Simulation summary

Calculations on CoCuF6Rh in P312 with DFT-LDA yield a magnetic moment of 0.3 μB/atom.
Calculations on Cu3Au-type CrPt3 (+1.5% (110) biaxial strain) with GGA-PBEsol yield a magnetic moment of 0.7 μB/atom. Measurements on unstrained CrPt3 (Cu3Au type, Pm-3m) find a saturation moment per atom of 0.545 μB (0 K, ordered state).
Calculations on CoLa2Ni4Si3 in P-4m2 (under +1.8% shear between [100] and [001]) with r2SCAN meta-GGA yield a magnetic moment of 0.2 μB/atom.
Calculations on alpha-Fe (+1% (110) biaxial strain) with r2SCAN meta-GGA yield a magnetic moment of 2.7 μB/atom. As measured, unstrained Fe (bcc, Im-3m) has a saturation moment per atom of 2.2 μB.
Calculations on AuCe4Pt3 in Pmm2 (cell parameters taken from La4Pt3Au) with LDA+SOC yield a magnetic moment of 0.3 μB/atom.
Calculations on CoFe2Mn in P4/mmm (uniaxial ε_[001] = +1.5%, ε_⊥ = 0) with rSCAN yield a magnetic moment of 2.0 μB/atom.
With TM, we obtain for PdPtFe6 in P-6m2 a magnetic moment of 2.2 μB/atom.
With GGA-PBEsol, we obtain for Co3FeNi3 in P6_3/m a magnetic moment of 1.3 μB/atom.
Calculations on MoS2Se2V in P-6m2 with GGA-PBEsol yield a magnetic moment of 0.1 μB/atom.
With r2SCAN meta-GGA, we obtain for Fe2Pt in P-3m1 (under 20 GPa) a magnetic moment of 2.1 μB/atom.
Calculations on MnO4TiV in Cm with EV93 yield a magnetic moment of 0.4 μB/atom.
With optB88-vdW, we obtain for GaGeMn in P4/nmm (+2% (001) biaxial strain) a magnetic moment of 0.5 μB/atom. Experimentally, unstrained GaGeMn (Cu2Sb type, P4/nmm) has a saturation moment per atom of 0.553 μB.
With DFT-LDA, we obtain for CaCl6Mn in R-3 a magnetic moment of 0.4 μB/atom.
Calculations on ClFeO4W in Pmmn (udud magnetic order) with LDA+U yield a magnetic moment of 0.0 μB/atom.
With vdW-DF-cx, we obtain for Co2FeNi in P4/mmm a magnetic moment of 1.6 μB/atom.
Calculations on Li14Mn2O9 in P-3 (+1% (0001) biaxial strain) with r2SCAN meta-GGA yield a magnetic moment of 0.4 μB/atom.
Calculations on FeGeMn in Pmmn (+2.4% (001) biaxial strain) with LDA (VWN) yield a magnetic moment of 1.6 μB/atom.
With HISS, we obtain for α-O in C2/m (at 3 GPa) a magnetic moment of 1.0 μB/atom.
Calculations on CuGe2Ir4Mn in P4/mmm with r2SCAN meta-GGA (remark: not the ground state; doubtful) yield a magnetic moment of 0.0 μB/atom.
Calculations on FeAu in R-3m (spins alternating (0001) planes) with GGA-PBEsol yield a magnetic moment of 0.0 μB/atom.
Calculations on Fe2HfIn in P4/mmm (cell parameters taken from TiFe2In) with DFT-LDA yield a magnetic moment of 0.2 μB/atom.
With GGA-PBEsol, we obtain for PdNi2 in P-3m1 (remark: doubtful) a magnetic moment of 0.6 μB/atom.
Calculations on GaMnNb in I4mm with WC (remark: doubtful) yield a magnetic moment of 0.0 μB/atom.
Calculations on Fe3Mn2Pd3 in R-3m with r2SCAN meta-GGA (remark: not the ground state) yield a magnetic moment of 2.2 μB/atom.
Calculations on MnSe in P63/mmc (spins parallel) with GGA-PBEsol yield a magnetic moment of 1.9 μB/atom.
With PBEsol+SOC, we obtain for Co6PdPt in P4/mmm (+1.2% uniaxial deformation along [110]) a magnetic moment of 1.4 μB/atom.
With vdW-DF-C09, we obtain for O6PbSrVZr in F-43m a magnetic moment of 0.1 μB/atom.
Calculations on NiRh4Ru in Amm2 with MVS yield a magnetic moment of 0.4 μB/atom.
Calculations on CoFe3NiPt in P4mm with GGA-PBEsol yield a magnetic moment of 1.8 μB/atom.
With GGA-PBEsol, we obtain for CoCu2Sc in P4/mmm (cell parameters taken from ScIr2Co) a magnetic moment of 0.0 μB/atom.
With GGA-PBEsol, we obtain for B2Fe5Si in I4/mcm a magnetic moment of 1.0 μB/atom. Experimentally, it has a saturation moment per atom of 1.133 μB (tetragonal Cr5B3 type, ceramic, 5 K, SQUID magnetometry).
Calculations on CoFeNi5Pd4 in Cm (+1.5% (001) biaxial strain) with HSE06 hybrid DFT yield a magnetic moment of 1.0 μB/atom.